When Si3N4 (P63/m) is measured, the formation enthalpy is -828 kJ/mol (powder, 298.15 K, fluorine combustion calorimetry). RPBE+D3 gives beta-Si3N4 (space group P63/m, hexagonal) (remark: doubtful: it includes the strain energy of another functional's geometry) an E_f of -0.97 eV per atom. revTPSS predicts that InNbS2Se2 (space group Pm, monoclinic) (remark: doubtful: it includes the strain energy of another functional's geometry) has an E_f of -0.58 eV per atom. r2SCAN meta-GGA predicts that Sn3N4 (space group P31c, trigonal) has an E_f of 0.21 eV per atom. r2SCAN meta-GGA predicts that Pt6PbSb (space group P4/mmm, tetragonal) (remark: doubtful: it includes the strain energy of another functional's geometry) has an E_f of -0.11 eV per atom. r2SCAN meta-GGA gives NiFe (space group Pm-3m) an E_f of 0.03 eV per atom. PET-MAD-S 1.6 (machine-learned potential) predicts that Ge3S2Se2Te2 (space group C2/m, monoclinic) (remark: doubtful: it includes the strain energy of another functional's geometry) has an E_f of -0.06 eV per atom. PBE+D3(BJ) gives P4Te3 (space group R-3m) an E_f of 0.18 eV per atom. r2SCAN meta-GGA predicts that Ba2BiSbO6 (space group Fm-3m, cubic) (remark: doubtful: it includes the strain energy of another functional's geometry) has an E_f of -2.26 eV per atom.